Calculated properties

WY$_{6}$O$_{12}$ [R$\bar{3}$] (+3% biaxial strain in the (11-20) plane) was studied in PET-MAD-S 1.6 (machine-learned potential), where its V/N equals 14.0 A^3/atom. As measured, unstrained WY6O12 (R-3) has a volume of 13.45 Å³/atom (diffraction).
Within PET-OMat-S (machine-learned potential), MgSc2N [P63/mmc] (remark: without LO-TO splitting) is found to have a highest phonon wavenumber at q = 0 (without LO–TO splitting) of 464 cm⁻¹.
SrGaAlTe4 [P4/nbm] was studied in GGA-PBEsol, where its Debye temperature Θ$_{D}$ from the average sound velocity equals 189.0 K.
ordered In$_{0.75}$Ga$_{0.25}$Se$_{0.75}$S$_{0.25}$ [R3m] (+3% shear strain between [1-100] and [0001]) was studied in r2SCAN+D3(BJ) (remark: without LO-TO splitting), where its highest phonon wavenumber at q = 0 (without LO–TO splitting) equals 278 cm⁻¹.
Within GGA-PBEsol, Zn$_{2}$SnRb$_{2}$Te$_{4}$ [C2/m] is found to have a harmonic average of the effective mass of holes over crystal directions of 0.554 m₀, a polycrystalline shear modulus in the Voigt-Reuss-Hill approximation of 13.32 GPa, a VRH-averaged elastic modulus E of 33.53 GPa, a Poisson's ratio (Voigt–Reuss–Hill average) of 0.258 and a longitudinal sound speed in the polycrystalline material of 2.806 km/s.
MnTa$_{2}$Ti [P4/mmm] was studied in SevenNet-l3i5 (machine-learned potential) (remark: without LO-TO splitting), where its highest phonon wavenumber at q = 0 (without LO–TO splitting) equals 209 cm⁻¹.
BaPdGe2 [R-3m] was studied in PET-OMat-S (machine-learned potential) (remark: without LO-TO splitting), where its highest phonon wavenumber at q = 0 (without LO–TO splitting) equals 189 cm⁻¹.
Within GGA-PBEsol, Ba2SrAs2 [P-3m1] (remark: doubtful: the gap is so narrow that the bands may be inverted) is found to have a harmonic average of the effective mass of holes over crystal directions of 0.271 m₀.
Within HSE, Pb$_{2}$Mo [I4/mcm] is found to have a bulk modulus B$_{0}$ of 111 GPa.
Cu$_{8}$Ru [I4/mmm] was studied in MACE-MPA-0 (machine-learned potential), where its stiffness matrix element C44 equals 88.75 GPa, its Poisson's ratio (Voigt–Reuss–Hill average) equals 0.339, its longitudinal sound speed in the polycrystalline material equals 4.847 km/s, its transverse elastic wave velocity in the polycrystal equals 2.394 km/s and its Debye temperature Θ$_{D}$ from the average sound velocity equals 346.6 K.
Within GGA-PBEsol, ordered Zr$_{0.5}$Ti$_{0.5}$NiGe [R3m] is found to have a max. Γ phonon freq. (computed cell) of 292.2 cm⁻¹.
Within r²SCAN, CoFe$_{2}$Ge [P4/mmm] (+1% biaxial strain in the (100) plane) is found to have a V/N of 12.3 A^3/atom.